HSE06 gives rhombohedral LiPbNO (#160) a computed smallest direct gap of 0.749 eV. DD-r2SCANH gives post-aragonite SrCO$_{3}$ a computed smallest direct gap of 8.634 eV. r²SCAN gives rhombohedral ZnGeN$_{2}$ (#166) (+2% biaxial strain in the (10-10) plane, other dimensions held) a computed smallest direct gap of 1.323 eV. When unstrained ZnGeN2 (Pna21) is measured, the band gap is 3.2 eV. r²SCAN gives CsRbNa2Ti2O6 (Amm2) a computed smallest direct gap of 4.054 eV. HSE06 predicts that trigonal NaLi$_{2}$LaBi$_{2}$ (#164) (on the lattice of NaLi2LaSb2) has a computed smallest direct gap of 1.260 eV. HSE06 predicts that YBiO4 (C2/c) has a computed smallest direct gap of 2.563 eV and a hole mass (harmonic mean over directions) of 4.104 m_e. PBE0-1/3 gives monoclinic Mg$_{2}$SnPbS$_{2}$Se$_{2}$ (#8) (-2% uniaxial strain along [001]) a computed smallest direct gap of 2.957 eV. HSE06 predicts that orthorhombic Rb$_{2}$K$_{2}$SeS (#31) (-1% biaxial strain in the (010) plane) has a computed smallest direct gap of 3.079 eV. HSE06 predicts that tetragonal AgHg$_{2}$InSe$_{4}$ (#121) (-3% biaxial strain in the (001) plane, other dimensions held) has a computed smallest direct gap of 0.495 eV, an energy relative to the unstrained cell of 19.05 meV/atom and a mean in-plane stress, positive in tension of -3.756 GPa. r²SCAN predicts that Zn4S3Te (Amm2) has a computed smallest direct gap of 1.187 eV. DSH predicts that orthorhombic CsIO$_{3}$ (#31) has a computed smallest direct gap of 5.086 eV and a median energy of the optical transitions of 10.64 eV. When CsIO3 (R3m) is measured, the band gap is 4.2 eV (powder). GW (G0W0 from r2SCAN) predicts that monoclinic CdSnS$_{2}$ (#12) (-1.2% biaxial strain in the (001) plane) has a computed smallest direct gap of 1.173 eV. M08-SO gives cubic NaAu$_{3}$TiS$_{4}$ (#215) a computed smallest direct gap of 3.896 eV. LDA gives BIBO (BiB$_{3}$O$_{6}$) (remark: doubtful: it relaxed to a cell whose proportions differ from the given one's by over 8%) a computed smallest direct gap of 4.239 eV. HSE06 predicts that wurtzite MgSe (+2.4% biaxial strain in the (11-20) plane) has a computed smallest direct gap of 3.437 eV. Measurements on unstrained MgSe (zinc blende, F-43m) find a band gap of 4.05 eV (300 K). sX-LDA predicts that rhombohedral Al$_{7}$P$_{4}$As$_{3}$ (#160) has a computed smallest direct gap of 2.656 eV.